LDA gives Sn3Ge4C in No. 215 a formation enthalpy of 0.44 eV atom⁻¹.
PBE predicts that alpha-strontium disilicide has a formation enthalpy of -0.37 eV atom⁻¹. As measured, SrSi2 (I41/amd) has a formation enthalpy of -120.9 kJ/mol, or -0.4177 eV/atom (298 K, Knudsen effusion mass spectrometry and weight loss).
PBE gives Ti3Co2NiSi3 in No. 38 (remark: doubtful: it includes the strain energy of another functional's geometry) a formation enthalpy of -0.75 eV atom⁻¹.
PBE predicts that Sc4O3Se3 in R32 has a formation enthalpy of -2.30 eV atom⁻¹.
PBE gives GeSc2Te4 in I-4m2 (remark: doubtful: it includes the strain energy of another functional's geometry) a formation enthalpy of -0.78 eV atom⁻¹.
PBEsol gives Hf3W3C5 in No. 8 a formation enthalpy of -0.55 eV atom⁻¹.
LDA gives VMoN2 in P-3m1 (remark: doubtful: it includes the strain energy of another functional's geometry) a formation enthalpy of -1.39 eV atom⁻¹.
PBE gives rock-salt scandium mononitride a formation enthalpy of -1.93 eV atom⁻¹. Experiment gives it a formation enthalpy of -1.47 eV/atom (298 K).